| Formula | Symmetry | System | Method | Remark | Volume per atom [Å^3/atom] | expt. |
|---|---|---|---|---|---|---|
| SnHg₂CdTe₄ | No. 82 | - | MACE-MPA-0 (machine-learned potential) | - | 40.0 | - |
| PtZr₂S₆ | No. 164 | - | rVV10 | - | 21.8 | - |
| Ga₂PbCaO₅ | No. 8 | - | DFT (r2SCAN) | - | 12.9 | - |
| Rh₂RuHfB | No. 123 | - | DFT (r2SCAN) | - | 13.7 | - |
| ordered ZrS₀.₅Se₀.₅Te | No. 160 | - | rVV10 | - | 27.9 | - |
| SnCl₃ | No. 12 | at 6 GPa | PET-OMAD-S+D3(BJ) (machine-learned potential) | doubtful: the cells may differ in a second way, such as a distortion that only some of them made, so their differences needn't come from the stated change | 22.2 | - |
| Al5As3O3 | Pmm2 | - | LC-ωPBE | - | 18.8 | - |
| TaLaO₄ | No. 36 | - | SG4 | - | 13.5 | volume 13.63 Å³/atom (diffraction) |
| rhombohedral NaN₃ | - | initial space group R3m | hybrid DFT (HSE06) | - | 14.9 | - |
| Bi2SeTe2 | C2/m | - | r²SCAN+D3(BJ) | - | 33.0 | - |
| ordered Si₀.₃₇₅Ge₀.₆₂₅ | No. 38 | - | DFT (r2SCAN) | - | 21.7 | - |
| Sc₃MgO | No. 221 | - | r²SCAN-L | - | 17.9 | - |
| AlScZn₃S₆ | No. 160 | - | r²SCAN+D3(BJ)-ATM | - | 20.0 | - |
| YGa2Si2 | C2/m | - | DFT (r2SCAN) | - | 18.9 | - |
| MgO | No. 136 | uniaxially strained by -1.5% along [110] | SCAN+rVV10 | - | 12.1 | unstrained MgO (Fm-3m): volume 9.34 Å³/atom (296 K, diffraction) |
| CaSrNCl | No. 160 | - | PET-MAD-S 1.6 (machine-learned potential) | - | 21.1 | - |
| Ga₂Te₂S₃ | No. 12 | - | r²SCAN+D3(BJ) | - | 25.8 | - |
| AuIrV₆ | No. 200 | - | r²SCAN+rVV10 | - | 13.7 | - |
| Rb3CuI2 | Immm | +0.5% biaxial strain in the (001) plane | hybrid DFT (HSE06) | - | 50.9 | - |
| PtTiSi | No. 216 | - | rev-vdW-DF2 | - | 17.0 | - |
| stannite-type ZnCu₂GeS₄ | - | - | DFT (LDA) | - | 17.7 | - |
| Ba2As | I4/mmm | - | hybrid DFT (HSE06) | - | 38.2 | volume 38.07 Å³/atom (diffraction) |
| Mg3CuNi2In3 | P-62m | - | optPBE-vdW | - | 17.8 | - |
| MgBa | No. 123 | - | BLYP | - | 42.1 | - |
| CsKPdCl4 | Pmmm | - | HISS | - | 33.8 | - |
| Nb₄Zr₂C₃ | No. 164 | - | hybrid DFT (HSE06) | - | 14.8 | - |
| TiCu2Al | F-43m | - | SevenNet-0 (machine-learned potential) | - | 13.8 | TiCu2Al (Fm-3m): volume 13.66 Å³/atom (diffraction) |
| SnCuSc₂ | No. 216 | - | DFT-PBEsol | - | 19.3 | - |
| MoHfTa₂P₄ | No. 25 | - | MACE-MPA-0 (machine-learned potential) | - | 15.4 | - |
| MoNbTaSi₆ | No. 3 | - | DFT-PBEsol | - | 14.0 | - |
| ordered Si₀.₅Ge₀.₁Sn₀.₄ | No. 119 | at 4 GPa | DFT-PBEsol | - | 24.4 | - |
| Bi₂SSeCl₂ | No. 8 | - | optPBE-vdW | - | 30.2 | - |